Simulation summary

KLiCrO4 [I-4] by PET-MAD-S 1.6 (machine-learned potential) → cell volume per atom 17 Å3/atom; vs experimental value: KLiCrO4 (Pna21): volume 15.01 Å³/atom (diffraction)
Al2 Fe2 Hf2 Pd1 Rh1 [#115] by PET-OMat-S (machine-learned potential) → cell volume per atom 15 Å3/atom